Q: What does HSE06 give for MgPtIn(110) surface (F-43m) (13.4 Å thick layer) (remark: doubtful: it includes the strain energy of another functional's geometry)?
A: The γ_surf is 0.96 J/m².

Task: estimate the r2SCAN result for a neutral La vacancy (14-fold site) in La3Pt2Pd2Ge4 (Immm) (33-atom cell).
Answer: avg. 1NN radial relaxation around the defect (+ outward, − inward) -0.010 Å and largest displacement magnitude among host-lattice atoms 0.075 Å

Q: What does HLE17 give for Rb₂NaIrBr₆(10-10) surface (P-3m1) (6.4 Å thick layer)?
A: The electron affinity is 4.25 eV.

Q: What does r2SCAN give for CaIrSn₃(100) surface (I4mm) (9.5 Å thick layer)?
A: The N(E) within ~0.2 eV of E_F is 0.478 states/eV per atom.

Q: What does r2SCAN give for CaIrB(110) surface (C2/m) (10.9 Å thick layer)?
A: The N(E) within ~0.2 eV of E_F is 0.290 states/eV per atom.

In experiments on bulk Ni2Si (Pnma), the band gap is 0 eV (metallic, no gap).
Q: What does r2SCAN give for the (111) surface of Ni2Si (Fm-3m) (9.1 Å film)?
A: The computed band gap is 0.00 eV.

Task: estimate the LDA result for Pb_Ga (site 2 of 3) in La₂IrPt₃Ga₄ (C222) (substituted fraction x = 1/12) (remark: doubtful: it includes the strain energy of another functional's geometry).
Answer: energy of substitution 1.24 eV

As measured, Lu2Si2O7 (P41212) has a = 6.562, c = 11.954 Å (293 K, diffraction).
Task: estimate the HSE06 result for Lu₂Si₂O₇ (P4₁2₁2).
Answer: unit-cell parameter a 6.571 Å and c-axis length 11.98 Å